Calculated properties

Q: What does Boltzmann equation in r2SCAN+rVV10 give for AgBaP in P63/mmc, No. 194 (temperature: 300)?
A: The lattice thermal conductivity (κxx + κyy + κzz)/3 at 300 K (r2SCAN, BTE) is 4.33 W m⁻¹ K⁻¹, the 300 K lattice thermal conductivity (LTC) in the lowest-κ direction from r2SCAN Boltzmann transport calculations is 4.30 W m⁻¹ K⁻¹, the ratio of κL in the most conductive direction to that in the least conductive at 300 K (Boltzmann transport, r²SCAN) is 1.02, the average frequency-normalised phonon linewidth at 300 K (Boltzmann transport, r2SCAN) is 1.24 % and the relative coherence contribution to the lattice thermal conductivity at 300 K (BTE, r2SCAN) is 2.04 %.

Q: What does Boltzmann equation in r2SCAN+rVV10 give for Bi2O2ICl in Pmma, No. 51 (temperature: 300)?
A: The lattice thermal conductivity (κxx + κyy + κzz)/3 at 300 K (r2SCAN, BTE) is 2.76 W m⁻¹ K⁻¹, the 300 K lattice thermal conductivity (LTC) in the lowest-κ direction from r2SCAN Boltzmann transport calculations is 0.41 W m⁻¹ K⁻¹, the maximum-to-minimum directional phonon thermal conductivity ratio at 300 K from vdW-corrected r²SCAN is 9.9, the mean relative phonon linewidth at 300 K (dispersion-corrected r2SCAN) is 3.8 % and the relative coherence contribution to the lattice thermal conductivity at 300 K (BTE, r2SCAN) is 6.00 %.

Q: What does Boltzmann equation in r2SCAN give for orthorhombic BeSiN2 (temperature: 300, grain: 20)?
A: The lattice thermal conductivity (κxx + κyy + κzz)/3 at 300 K (r2SCAN, BTE) is 144.62 W m⁻¹ K⁻¹, the 300 K lattice thermal conductivity (LTC) in the lowest-κ direction from r2SCAN Boltzmann transport calculations is 140.44 W m⁻¹ K⁻¹, the ratio of κL in the most conductive direction to that in the least conductive at 300 K (Boltzmann transport, r²SCAN) is 1.05, the average frequency-normalised phonon linewidth at 300 K (Boltzmann transport, r2SCAN) is 0.16 %, the relative coherence contribution to the lattice thermal conductivity at 300 K (BTE, r2SCAN) is 0.18 % and the r²SCAN κl,avg at T = 300 K and grain size d = 20 nm is 21.5 W m⁻¹ K⁻¹.

Q: What does Boltzmann equation in r2SCAN+rVV10 give for BiGeTe3 in R-3, No. 148 (temperature: 300) (remark: relaxed again to a c axis 7% shorter than its try's)?
A: The lattice thermal conductivity (κxx + κyy + κzz)/3 at 300 K (r2SCAN, BTE) is 1.82 W m⁻¹ K⁻¹, the 300 K lattice thermal conductivity (LTC) in the lowest-κ direction from r2SCAN Boltzmann transport calculations is 0.74 W m⁻¹ K⁻¹, the ratio of κL in the most conductive direction to that in the least conductive at 300 K (Boltzmann transport, r²SCAN) is 3.18, the average frequency-normalised phonon linewidth at 300 K (Boltzmann transport, r2SCAN) is 1.62 % and the relative coherence contribution to the lattice thermal conductivity at 300 K (BTE, r2SCAN) is 4.62 %.

Q: What does Boltzmann equation in r2SCAN give for stishovite (SiO2) in P42/mnm (temperature: 300)?
A: The lattice thermal conductivity (κxx + κyy + κzz)/3 at 300 K (r2SCAN, BTE) is 83.83 W m⁻¹ K⁻¹, the smallest principal value of the lattice thermal conductivity tensor at 300 K calculated with the r²SCAN functional is 66.1 W m⁻¹ K⁻¹, the ratio of κL in the most conductive direction to that in the least conductive at 300 K (Boltzmann transport, r²SCAN) is 1.81, the average frequency-normalised phonon linewidth at 300 K (Boltzmann transport, r2SCAN) is 0.46 % and the relative coherence contribution to the lattice thermal conductivity at 300 K (BTE, r2SCAN) is 0.42 %.
In the lab, it shows a thermal conductivity of 80 W/(m K) (single crystal, 295 K, time-domain thermoreflectance).